Mg2LuBiO6 (R3)
functional: PBEsol
average volume per atom: 12.0 Å^3/atom

Zr8Co2N (No. 12), +1.2% [010] uniaxial strain
functional: r2SCAN
average volume per atom: 19.0 Å^3/atom

K2TaRuO6 (No. 225)
functional: r²SCAN-L
remark: not the ground state
average volume per atom: 12.4 Å^3/atom

Au2Ag6Bi (Immm)
functional: PBEsol
average volume per atom: 18.1 Å^3/atom

Rh3NiAl6 (No. 38)
functional: PBEsol
average volume per atom: 13.4 Å^3/atom

CH7P7O4 (No. 7)
functional: HSE06+D3
average volume per atom: 14.8 Å^3/atom

Pt2Pb3Se3Te2 (R-3m)
functional: r2SCAN
average volume per atom: 25.7 Å^3/atom

RbPaF6 (Cmme)
functional: PET-MAD-S 1.6+D3(BJ) (machine-learned potential)
average volume per atom: 18.3 Å^3/atom
measured: volume 17.73 Å³/atom (diffraction)